First-principles data

triclinic Al₂SSeTe (space group P1, no. 1), ordering with P1 symmetry, 62% of pairs unlike by PET-OMat-S (machine-learned potential) → atomic volume 27.5 Å3/atom
trigonal C₄CrMoSi₂ (space group P3m1, no. 156), lattice parameters set to NbMoSi₂C₄ values by GGA-PBEsol → net spin moment 0.19 μB per atom
monoclinic ordered In₀.₆₂₅Ga₀.₃₇₅S (space group Pm, no. 6) by GGA-PBEsol (remark: doubtful) → a-axis lattice constant 4.391 angstrom
TiIrCu4 (space group F-43m), -1.2% biaxial strain in the (001) plane by HSE06 → atomic volume 12.4 Å3/atom
tetragonal NaZnSb (sodium zinc antimonide) (space group P4/nmm, no. 129) by MACE-MPA-0 (machine-learned potential) → atomic volume 25.3 Å3/atom [experimental value: volume 24.61 Å³/atom (diffraction)]
monoclinic Pb₃SSn₂Te₄ (space group C2/m, no. 12) by SevenNet-l3i5 (machine-learned potential) → bulk modulus B 39 GPa
tetragonal CoPtNi₂Si₄ (cobalt platinum nickel silicide) (space group I4mm, no. 107) by GGA-PBEsol → mass density 8.427 g cm⁻³, average nearest-neighbor distance 2.305 angstrom, a-axis lattice constant 3.670 angstrom, unit-cell parameter c 14.16 angstrom, average distance from the Si site to its first coordination shell 2.664 angstrom
orthorhombic HgPb₃S₃Se (space group Pmmm, no. 47) by TASK → electronic DOS in a window of about ±0.2 eV centered on the Fermi energy 0.030 states/eV per atom
tetragonal LaAu₄Pb₃ intermetallic (space group P4/mmm, no. 123) by HSE06 → atomic volume 25.8 Å3/atom
triclinic C₆H₂Ga₂Cl₂O₄ (space group P1̄, no. 2) by r²SCAN → calculated minimum direct band gap 1.692 eV
monoclinic Pb₅HgS₆ (lead mercury sulfide) (space group C2/m, no. 12), +0.8% (001) biaxial strain by HSE06 → calculated minimum direct band gap 1.473 eV, strain energy 0.684 meV atom⁻¹, mean in-plane stress σ∥ (positive = tensile) 0.575 GPa
trigonal C₄HfSiTa₂ (space group P3m1, no. 156), lattice parameters set to HfTi₂SiC₄ values by r²SCAN → average nearest-neighbor distance 1.980 angstrom, mean distance between the tantalum site and the 4 closest atoms 2.052 angstrom
rhombohedral GeSeSnTe (space group R3m, no. 160) by GGA-PBEsol → atomic volume 26.4 Å3/atom
tetragonal Gd₂Cu₂In intermetallic (space group P4/mbm, no. 127) by GGA-PBEsol (remark: without LO-TO splitting) → ω_max(Γ) 187 1/cm
Sc6Se5 (space group C2/m) by GAM → calculated Eg 0.00 eV
rhombohedral ordered CuS₀.₅Te₀.₅ (space group R3m, no. 160) by GGA-PBEsol → atomic volume 20.0 Å3/atom